First-principles data

As measured, Ca (Fm-3m) has a = 5.582 Å (face-centered cubic, 298 K) and a density of 1.55 g/cm³ (α, 300 K). According to DFT-PBEsol, fcc Ca in Fm-3m has a lattice constant a of 5.456 Å, a theoretical density of 1.639 g/cc, a mean nearest-neighbour distance of 3.858 Å and a mean interatomic distance between calcium and its 12 nearest neighbouring atoms of 3.858 Å.

According to r2SCAN+D3(BJ), P at the S position (next to 3 W) in TaWS2Se2 in P3m1 (x_P = 12.5%) has a lattice constant a of 3.327 Å, a lattice constant c of 12.53 Å, an average bond length at the dopant site (3 nearest neighbors) of 2.409 Å and a per-atom volume change ΔV/V0 of 0.165 %.

Measurements on TiAl3 (I4/mmm) find a = 3.85, c = 8.59 Å (D0_22). At the DFT-r2SCAN level, D022 titanium trialuminide in I4/mmm shows a lattice constant a of 3.824 Å and a lattice constant c of 8.553 Å.

At the DFT (LDA) level, zirconium germanate (ZrGeO4) in I-4m2 shows a lattice constant a of 3.788 Å and a lattice constant c of 10.20 Å.

Experiment gives MoS2 (P63/mmc) a = 3.16, c = 12.295 Å (hexagonal MoS2 type). At the rev-vdW-DF2 level, 2H-molybdenum disulphide in P63/mmc shows a lattice constant a of 3.167 Å and a lattice constant c of 12.32 Å.

At the DFT-PBE level, Al at the Si position in Si4Ge3C in P-43m (x_Al = 12.5%) shows a lattice constant a of 5.315 Å, a ⟨dNN⟩ at the dopant site of 2.038 Å and a per-atom volume change ΔV/V0 of 0.873 %.

Experiment gives ZrCuSiP (P4/nmm) a = 3.567, c = 9.446 Å. According to DFT-PBEsol, ZrCuSiP in P4/nmm has a lattice constant a of 3.563 Å, a lattice constant c of 9.356 Å, a theoretical density of 5.979 g/cc, a mean nearest-neighbour distance of 2.501 Å and a shortest nearest-neighbor distance of 2.404 Å.

According to DFT-PBEsol, ordered Ge0.7Si0.3 in Cm has a lattice constant a of 6.869 Å, a length of lattice vector b of 3.966 Å and a lattice constant c of 16.34 Å.

According to DFT (LDA), NbSi2C3 in P3m1 has a lattice constant a of 3.141 Å and a lattice constant c of 16.02 Å.

At the DFT-PBEsol level, FeAl2B6 in C2/m shows a lattice constant a of 8.113 Å, a length of lattice vector b of 2.966 Å and a lattice constant c of 6.103 Å.

According to DFT-PBEsol, N at the O position (site 3 of 4) in ordered Mg0.75Zn0.25O in Pmm2 (1 in every 16 substituted) has a lattice constant a of 3.492 Å, a length of lattice vector b of 4.245 Å, a lattice constant c of 6.039 Å, an average bond length at the dopant site (5 nearest neighbors) of 2.058 Å and a per-atom volume change ΔV/V0 of 0.595 %.

At the DFT-PBEsol level, Au at the Co position in Fe6CoPt in P4/mmm (1 in every 4 substituted) shows a lattice constant a of 4.048 Å, a lattice constant c of 5.871 Å, an average bond length at the dopant site (8 nearest neighbors) of 2.536 Å and a per-atom volume change ΔV/V0 of 2.050 %.

At the DFT-PBEsol level, ordered Sc0.5In0.5N in R-3m shows a lattice constant a of 3.246 Å, a lattice constant c of 15.53 Å, a theoretical density of 6.600 g/cc, a mean nearest-neighbour distance of 2.259 Å and a shortest nearest-neighbor distance of 2.240 Å.

At the DFT-PBE level, ordered Al3Si0.5Ge0.5 in P-6m2 shows a lattice constant a of 5.687 Å and a lattice constant c of 4.771 Å.

At the DFT-r2SCAN level, P at the Si position (site 2 of 6) in ordered Sn0.2Ge0.2Si0.6 in R3m (1 in every 18 substituted) shows a lattice constant a of 4.050 Å, a lattice constant c of 49.25 Å, an average bond length at the dopant site (4 nearest neighbors) of 2.441 Å and a per-atom volume change ΔV/V0 of -0.207 %.

According to DFT-PBE, Co substituting for Mn in NaMnO2 in P2/c (1 in 8) has a lattice constant a of 2.857 Å, a length of lattice vector b of 6.342 Å, a lattice constant c of 5.646 Å, an average bond length at the dopant site (4 nearest neighbors) of 1.911 Å and a per-atom volume change ΔV/V0 of -0.848 %.

When CaGaGeH (P3m1) is measured, a = 4.151, c = 4.8 Å (diffraction). According to DFT-PBE, CaGaGeH in P3m1 has a lattice constant a of 4.166 Å and a lattice constant c of 4.811 Å.

According to r2SCAN+D3(BJ), Sb at the Mo position in WMoS2Te2 in Cm (1 in every 6 substituted) has a lattice constant a of 13.96 Å, a length of lattice vector b of 3.373 Å, a lattice constant c of 5.916 Å, an average bond length at the dopant site (6 nearest neighbors) of 2.784 Å and a per-atom volume change ΔV/V0 of 2.562 %.

At the DFT-r2SCAN level, Sn at the Al position (site 3 of 3) in TiTaAl6 in Cmmm (1 in every 24 substituted) shows a lattice constant a of 5.444 Å, a length of lattice vector b of 8.583 Å, a lattice constant c of 5.430 Å, an average bond length at the dopant site (12 nearest neighbors) of 2.877 Å and a per-atom volume change ΔV/V0 of 1.441 %.

According to DFT-PBEsol, Zn at the Cu position in TiPtCuAl3 in Amm2 (x_Zn = 16.7%) has a lattice constant a of 3.890 Å, a length of lattice vector b of 3.688 Å, a lattice constant c of 12.06 Å, an average bond length at the dopant site (12 nearest neighbors) of 2.749 Å and a per-atom volume change ΔV/V0 of 0.472 %.

According to DFT-r2SCAN, Zn at the Mn position (site 1 of 2) in hausmannite (trimanganese tetraoxide) (x_Zn = 16.7%) (remark: not the ground state) has a lattice constant a of 5.761 Å, a lattice constant c of 9.349 Å, an average bond length at the dopant site (4 nearest neighbors) of 1.988 Å and a per-atom volume change ΔV/V0 of -2.072 %.

According to DFT-PBEsol, Ga at the In position in Rh2O3(II)-type indium(III) oxide (x_Ga = 12.5%) has a lattice constant a of 7.921 Å, a length of lattice vector b of 5.454 Å, a lattice constant c of 5.550 Å, an average bond length at the dopant site (6 nearest neighbors) of 2.049 Å and a per-atom volume change ΔV/V0 of -3.180 %.

Experiment gives NiGa2S4 (P-3m1) a = 3.624, c = 11.996 Å (trigonal layered, diffraction). At the r2SCAN+D3(BJ) level, nickel gallium sulfide (NiGa2S4) in P-3m1 (remark: not the ground state) shows a lattice constant a of 3.609 Å, a lattice constant c of 11.98 Å, a theoretical density of 4.010 g/cc, a mean nearest-neighbour distance of 2.258 Å and a mean interlayer distance of 11.98 Å.

According to DFT-PBE, Zn at the Al position (site 4 of 5) in ordered W0.5Mo0.5Al5 in P312 (1 in every 30 substituted) has a lattice constant a of 4.914 Å, a lattice constant c of 8.874 Å, an average bond length at the dopant site (12 nearest neighbors) of 2.796 Å and a per-atom volume change ΔV/V0 of -0.029 %.

According to DFT-PBE, In3Ga4P5As2 in Cm has a lattice constant a of 17.80 Å, a length of lattice vector b of 4.069 Å, a lattice constant c of 9.978 Å and a lattice angle β of the conventional cell of 112.2 deg.

At the DFT-PBE level, N at the C position in MgCu2ZrC2 in P4/mmm (x_N = 25%) shows a lattice constant a of 4.590 Å, a lattice constant c of 3.794 Å, an average bond length at the dopant site (2 nearest neighbors) of 1.919 Å and a per-atom volume change ΔV/V0 of -1.459 %.

According to DFT-r2SCAN, a sheet of YI has a lattice constant a of 3.992 Å, a mean nearest-neighbour distance of 3.118 Å, a distance between the outermost atomic planes of 7.017 Å and a mean interatomic distance between iodine and its 3 nearest neighbouring atoms of 3.118 Å.

At the DFT-PBEsol level, In at the Sn position in kesterite Ag2ZnSnTe4 (1 in every 4 substituted) shows a lattice constant a of 6.301 Å, a lattice constant c of 12.51 Å, an average bond length at the dopant site (4 nearest neighbors) of 2.796 Å and a per-atom volume change ΔV/V0 of -0.425 %.

According to DFT-PBEsol, B at the Si position (site 2 of 2) in SnSi2Ge3 in P3m1 (1 in every 8 substituted) has a lattice constant a of 3.983 Å, a lattice constant c of 9.941 Å, an average bond length at the dopant site (4 nearest neighbors) of 2.169 Å and a per-atom volume change ΔV/V0 of -3.791 %.

At the DFT-r2SCAN level, ScIrAs in P-62m shows a lattice constant a of 6.510 Å and a lattice constant c of 4.023 Å.

At the DFT-PBE level, Mg3MnTe4 in P-4m2 shows a lattice constant a of 4.575 Å and a lattice constant c of 12.83 Å.

According to DFT-PBEsol, Fe2Mn in I4/mmm (remark: doubtful) has a lattice constant a of 2.428 Å, a lattice constant c of 10.57 Å, a theoretical density of 8.875 g/cc, a mean nearest-neighbour distance of 2.428 Å and a shortest nearest-neighbor distance of 2.428 Å.